r2SCAN and HSE06 gives Dy3BeCrS7 (dysprosium beryllium chromium sulfide) (P63) a static k value of 14.9.
r²SCAN predicts that Cs2K2TeO5 (P42/mnm) (at 300 kelvin) has a cubic-to-harmonic force ratio in percent at classical thermal displacements of 18, a 100 × τ_4ph⁻¹/τ_total⁻¹ for heat-carrying modes of 12 and a tunnelling contribution as a percentage of thermal conductivity of 32.
r²SCAN gives Mg3CdO4 (magnesium cadmium oxide) (Pmn21) (remark: signs depend on the cell's orientation) a piezoelectric modulus d15 of 9.3 pC/N, a piezoelectric modulus d24 of 9.7 pC/N, a piezoelectric modulus d31 of 9.0 pC/N, a piezoelectric modulus d32 of 9.1 pC/N and a piezoelectric modulus d33 of -20.2 pC/N.
r²SCAN gives Sc6MoO12 (R-3) (at 600 K) an upper cut-off frequency enclosing 50% of the integrated spectral thermal conductivity κ(ω) for 100 nm grains of 84 cm-1 and an upper cut-off frequency enclosing 90% of the integrated spectral thermal conductivity κ(ω) for 100 nm grains of 318 cm-1.
r²SCAN predicts that rock-salt CrN (Fm-3m) has a pressure coefficient of the highest-frequency mode of 4.1 cm-1/GPa, a mode Grüneisen parameter γ of the highest optical phonon of 2.83, a lowest mode gamma of vibrations at 50 cm-1 or higher of 2.83 and an elastic bulk modulus of 266 GPa. In experiments on CrN (Fm-3m), the bulk modulus is 257 GPa (powder, 300 K, synchrotron X-ray diffraction in a large-volume press).
HSE06 + SOC gives electrons in Ag2ZrTeO6 (R-3) a thermoelectric power at 600 K and a carrier density of 1e+18 cm⁻³ of -520 μV K⁻¹, a thermoelectric power at 600 K and a carrier density of 1e+19 cm⁻³ of -331 μV K⁻¹, a thermoelectric power at 600 K and a carrier density of 1e+20 cm⁻³ of -184 μV K⁻¹ and a thermoelectric power at 600 K and a carrier density of 1e+21 cm⁻³ of -72 μV K⁻¹.
r2SCAN + SOC gives CaBi2Se4 (calcium bismuth selenide) (R-3m) (remark: The undoped crystal's own electrons and holes change the coefficient by 10 μV/K or more up to 10¹⁸ per cm³ at 600 K and up to 10¹⁹ at 900 K, and the second set's often at heavier doping and lower temperature too. Those values, of which some even have their sign reversed, hang on the gap, and on giving electrons and holes the same relaxation time. r2SCAN usually makes a gap too narrow. HSE06 gives these bands a gap of 0.58 eV) a Seebeck coefficient S (undoped, DOS scattering, 300 K) of -505 μV K⁻¹, a Seebeck coefficient S (undoped, DOS scattering, 600 K) of -299 μV K⁻¹ and a Seebeck coefficient S (undoped, DOS scattering, 900 K) of -209 μV K⁻¹.
r²SCAN gives the Au-Ti-In compound Au2TiIn (Fm-3m) a pressure coefficient of the highest-frequency mode of 3.3 cm-1/GPa, a mode Grüneisen parameter γ of the highest optical phonon of 2.90, a lowest mode gamma of vibrations at 50 cm-1 or higher of 2.9 and an elastic bulk modulus of 131 GPa.
HSE06 + SOC predicts that mobile electrons in Sr(H2PO2)2 (strontium hypophosphite) (C2/c) has a thermoelectric power at 300 K and a carrier density of 1e+18 cm⁻³ of -627 μV K⁻¹, a thermoelectric power at 300 K and a carrier density of 1e+19 cm⁻³ of -429 μV K⁻¹, a thermoelectric power at 300 K and a carrier density of 1e+20 cm⁻³ of -238 μV K⁻¹ and a thermoelectric power at 300 K and a carrier density of 1e+21 cm⁻³ of -90 μV K⁻¹.
r²SCAN gives YCuSnS3 (yttrium copper tin sulfide) (P21/m) an electron Fröhlich parameter αe of 1.65, an electron-polaron binding energy Eb of 51 meV, an electron polaron effective mass of 1.2 m₀, a hole Fröhlich coupling constant of 1.56, a polaronic binding energy of a hole of 48 meV and a h⁺ polaron eff. mass of 1.2 m₀.
r²SCAN predicts that MgZnS2 (magnesium zinc sulfide) (P-4m2) (remark: signs depend on the cell's orientation) has a piezoelectric modulus d15 of -6.9 pC/N and a piezoelectric modulus d31 of -2.4 pC/N.
HSE06 + SOC predicts that mobile holes (h⁺) in Cd4OS3 (Pmn21) has a maximum power factor per unit relaxation time (PF/τ) at 300 K of 11 ×10¹⁰ W/(m K² s), a maximum power factor per unit relaxation time (PF/τ) at 600 K of 28 ×10¹⁰ W/(m K² s) and a maximum power factor per unit relaxation time (PF/τ) at 900 K of 42 ×10¹⁰ W/(m K² s).
r²SCAN gives CaCo2As2 (calcium cobalt arsenide) (I4/mmm) a percentage change in lattice constant a for a volume change of 1% of 0.25 and a Δc/c0 in percent at a ΔV/V0 of 1% of 0.51.
r2SCAN+U gives Mg14NiMnO16 (magnesium nickel manganese oxide) (P4/mmm) (at 600 kelvin) a frequency below which phonons contribute 50% of κL of 93 cm-1 and a frequency below which phonons contribute 90% of κL of 322 cm-1.
r2SCAN+U predicts that CoSn(BO3)2 (R-3) has a per-axis rms displacement of Co atoms from equilibrium at 0 K of 0.040 angstrom, a per-axis rms displacement of Sn atoms from equilibrium at 0 K of 0.030 angstrom, a per-axis rms displacement of B atoms from equilibrium at 0 K of 0.050 angstrom and a per-axis rms displacement of O atoms from equilibrium at 0 K of 0.052 angstrom.
r2SCAN + SOC predicts that holes in CuGeAsS (R3m) (remark: The undoped crystal's own electrons and holes change the coefficient by 10 μV/K or more up to 10²⁰ per cm³ at 300 K, up to 10²⁰ at 600 K and up to 10²¹ at 900 K, and the second set's often at heavier doping and lower temperature too. Those values, of which some even have their sign reversed, hang on the overlap, and on giving electrons and holes the same relaxation time. r2SCAN can close a real gap. HSE06 gives these bands a gap of 0.40 eV) has a maximum power factor per unit relaxation time (PF/τ) at 300 K of 7.5 ×10¹⁰ W/(m K² s), a maximum power factor per unit relaxation time (PF/τ) at 600 K of 20 ×10¹⁰ W/(m K² s) and a maximum power factor per unit relaxation time (PF/τ) at 900 K of 30 ×10¹⁰ W/(m K² s).